DFT results

Measurements on MgSiN2 (Pna21) find a highest zone-centre phonon of 1026 cm⁻¹ (wurtzite-derived orthorhombic, powder, Raman). orthorhombic MgSiN2 (space group Pna21) was studied in DFT-r2SCAN (remark: without LO-TO splitting), where its ω<sub>max</sub>(Γ) equals 969 cm^-1.
Within r2SCAN+U, sodium cuprate(III) (space group Pmmn) (temperature: 300) is found to have a relative weight of four-phonon processes in the scattering of heat-conducting phonons at 300 K (r2SCAN+U Boltzmann transport) of 22.7 % and a Λ<sub>50</sub> (r2SCAN+U phonon BTE, 300 K) of 8.1 nm.